Calculated properties

Compound & Symmetry & System & Theory & Remark & Result & expt. \\
\hline
Ba2MoO4 & #71 & - & r2SCAN+U & the magnetic order is undecided & net magnetic moment μ 0.00 Bohr magnetons per atom & - \\
NiCo2F8 & #1 & - & r2SCAN+U & - & volumetric mass density 3.70 g/cm3; ΔE vs. competing phases 40 meV per atom & - \\
Ag2SiO3 & Cmc21 & - & r²SCAN & - & electronic dielectric permittivity ε_el (r2SCAN meta-GGA) 4.28 & - \\
NbOF & #2 & - & r²SCAN & - & formation energy per atom -2.80 eV/atom & - \\
Sc3MoN5 & #10 & - & r²SCAN & - & net magnetic moment μ 0.00 Bohr magnetons per atom & - \\
SrRuO5 & #2 & - & r²SCAN & - & net magnetic moment μ 0.00 Bohr magnetons per atom & - \\
YCu4In & #65 & - & r²SCAN & - & mean atomic volume 16.3 Å³/atom & - \\
FePO4 & #2 & - & r2SCAN+U & - & mean atomic volume 11.6 Å³/atom & FePO4 (P3121): volume = 13.66 Å³/atom (293 K, diffraction) \\
Mg2BeF6 & #62 & - & r2SCAN+U & - & formation energy per atom -3.64 eV/atom & - \\
KBC2O6 & C2 & - & G0W0 with the Bethe-Salpeter equation (from r2SCAN) & - & G0W0-BSE energy of the first direct exciton 6.27 eV; theoretical binding energy of the exciton associated with the optical gap 3.77 eV & - \\
Ru2WO6 & #150 & - & r²SCAN & - & mean atomic volume 10.5 Å³/atom & - \\
CoPtGa2O6 & Pbam & - & r2SCAN+U & - & maximum on-site magnetic moment 2.58 μB; J_s 0.00 T; energetic preference for ferromagnetism over the lowest-lying alternative ordering -11 meV per magnetic atom & - \\
Mg3HfO5 & C2/m & no spin & r²SCAN & - & mean atomic volume 11.2 Å³/atom & - \\
Nb5B3 & #65 & - & r²SCAN & - & formation energy per atom -0.62 eV/atom & - \\
Fe2O(PO4) & C2/c & - & r2SCAN+U & - & G-modulus 69 GPa; tensile modulus 183 GPa & - \\
VO2(M1) & - & - & r2SCAN+U & - & maximum on-site magnetic moment 0.82 μB; J_s 0.39 T; energetic preference for ferromagnetism over the lowest-lying alternative ordering 17 meV per magnetic atom & - \\
ZnGe2(NH3)2(CH3)2SeS3 & P1 & (1-10) surface & r²SCAN & - & E_surf 0.16 J/m2 & - \\
BaAcGe3 & #70 & - & HSE & - & mean atomic volume 31.1 Å³/atom & - \\
Be3N2 & Cmc21 & - & r²SCAN & - & compression modulus 98 GPa & - \\
Ta2VBi & #164 & - & r2SCAN+rVV10 & - & net magnetic moment μ 0.00 Bohr magnetons per atom & - \\
NbMn2Co3B3 & #51 & - & r²SCAN & - & maximum on-site magnetic moment 2.94 μB; J_s 1.18 T; unsigned degree of spin polarisation at E_F 58 %; energetic preference for ferromagnetism over the lowest-lying alternative ordering 54.7 meV per magnetic atom & - \\
Be7C2N2 & P-4m2 & - & r2SCAN+rVV10 & - & mean atomic volume 6.8 Å³/atom & - \\
ZrRuF8 & #14 & - & r2SCAN+rVV10 & - & net magnetic moment μ 0.00 Bohr magnetons per atom & - \\
Cu2TaO4 & #91 & - & r²SCAN & - & volumetric mass density 7.72 g/cm3; ΔE vs. competing phases 137 meV per atom; crystal binding energy relative to isolated atoms 5.61 eV/atom; electronic density of states at the Fermi level N(E_F) 0.36 per eV per atom & - \\